Simulation summary

InSmBa2Te5 [Cmc21]
functional: BEEF-vdW
volume: 39 Å³/atom
experimental value: volume 35.76 Å³/atom (153 K, diffraction)

marcasite CrSb2
functional: SCAN
volume: 23 Å³/atom
experimental value: volume 22.59 Å³/atom (diffraction)

rutile ZnF2
functional: HSE06+D3
volume: 12 Å³/atom
experimental value: volume 11.56 Å³/atom (diffraction)

AlNaGe [P4/nmm]
functional: revPBE
volume: 22 Å³/atom
experimental value: volume 21.46 Å³/atom (diffraction)

C11b CuHf2
functional: PBE0
volume: 19 Å³/atom
experimental value: volume 18.64 Å³/atom (diffraction)

CoP3 [Im-3]
functional: AM05
volume: 14 Å³/atom
experimental value: volume 14.33 Å³/atom (diffraction)

InCuTe2 [I-42d]
functional: LAK
volume: 32 Å³/atom
experimental value: volume 29.33 Å³/atom (diffraction)

MgCr2O4 [Fd-3m]
functional: PBE+U
volume: 11 Å³/atom
experimental value: volume 10.33 Å³/atom (diffraction)

Cs2Cd3Te4 [Ibam]
functional: HSE06 hybrid DFT
volume: 40 Å³/atom
experimental value: volume 37.08 Å³/atom (diffraction)

L12 Rh3Th
functional: HSE06 hybrid DFT
volume: 17 Å³/atom
experimental value: volume 17.82 Å³/atom (diffraction)

Al4CaO7 [C2/c]
functional: PET-OMat (a learned potential that was trained on PBE), at its own relaxed structure and not DFT's
volume: 13 Å³/atom
experimental value: volume 12.42 Å³/atom (295 K, diffraction)

zincospiroffite (Zn2Te3O8)
functional: RPBE
remark: it relaxed far from the starting structure
volume: 19 Å³/atom
experimental value: volume 14.82 Å³/atom (diffraction)

thiospinel Cr2FeS4
functional: revPBE+D3
remark: D3 may have made this false
volume: 17 Å³/atom
experimental value: volume 17.83 Å³/atom (diffraction)

CrAs [Pnma]
functional: BEEF-vdW
volume: 16 Å³/atom
experimental value: volume 15.57 Å³/atom (diffraction)

chalcopyrite SnCdAs2 [I-42d]
functional: r2SCAN meta-GGA
volume: 28 Å³/atom

monoclinic GeP
functional: RPBE
remark: it relaxed far from the starting structure
volume: 31 Å³/atom
experimental value: volume 20.75 Å³/atom (90 K, diffraction)